CuSiS2Se in C2/m, +3.6% biaxial strain in the (001) plane, other dimensions held | r2SCAN+rVV10 | D(E) averaged from about 0.2 eV below to about 0.2 eV above E_F 0.660 states/eV per atom
TiVO4 in I-4m2, (001) in-plane biaxial strain of +1.5% | PET-OMat-S (machine-learned potential) | strain energy 4.274 meV per atom | avg. in-plane stress (+ = tension) 3.727 GPa
SrCuMnGe2 in F222, I-4m2 order | HSEsol | calculated energy band gap 0.00 eV
MgIn2 in I4/mmm | DFT-LDA | D(E) averaged from about 0.2 eV below to about 0.2 eV above E_F 0.426 states/eV per atom | ⟨v_F⟩ 11.22 10⁵ m/s
AlBN2 in R3m | SCAN | calculated energy band gap 3.76 eV
Pb3Cd2S3Te2 in R3m | mBEEF | harmonic average of the effective mass of holes over crystal directions 0.504 mₑ
RuCo2NiAl4 in P4/mmm, (100) in-plane biaxial strain of +1.2% | SevenNet-0 (machine-learned potential) | strain energy 1.608 meV per atom | avg. in-plane stress (+ = tension) 1.800 GPa
SiF4 in C2/c, -1% biaxial strain in the (001) plane | rev-vdW-DF2 | calculated energy band gap 7.83 eV
LaNb2Si2C in P4/mmm | r2SCAN+rVV10 | D(E) averaged from about 0.2 eV below to about 0.2 eV above E_F 0.521 states/eV per atom
C14H4S12 in P21, uniaxially strained by -0.8% along [100] | rVV10 (remark: doubtful: the cell isn't fully relaxed) | mean atomic volume 15.7 Å^3/atom [measured: unstrained C14H4S12 (P21): volume 16.21 Å³/atom (210 K, diffraction)]
Sn2Zr2O in P4/mmm | SevenNet-0 (machine-learned potential) (remark: doubtful: the cell is unstable against strain in DFT) | elastic constant C44 24.59 GPa | Poisson's ratio (Voigt–Reuss–Hill average) 0.330 | polycrystalline longitudinal elastic wave velocity v_l 4.367 km s⁻¹ | transverse acoustic velocity v_T in polycrystalline form 2.198 km s⁻¹ | Debye temperature (elastic) 274.1 K
ZnTe in R3m | Stillinger-Weber (force field) | shear modulus (VRH average) 20.11 GPa | VRH Young's modulus 53.34 GPa | elastic constant C11 79.43 GPa | elastic constant C12 38.44 GPa | elastic constant C13 35.90 GPa | elastic constant C33 81.80 GPa [measured: ZnTe (F-43m): shear modulus 23.5 GPa, Young's modulus 61.1 GPa]
Ba3Sr2PbO6 in C2 | DFT (PBEsol) (remark: doubtful) | harmonic average of the effective mass of holes over crystal directions 1.045 mₑ
W6InSn in Pm-3, at the lattice parameters of Nb6InSn | hybrid DFT (HSE06) | calculated energy band gap 0.00 eV
LaCuF6 in R-3m | DFT (r2SCAN) | E_form -3.06 eV per atom
In7GaAs4Bi4 in Pm, uniaxially strained by -1% along [010] | DFT (r2SCAN) | strain energy 0.552 meV per atom | applied uniaxial stress (σ > 0 for tension) -0.533 GPa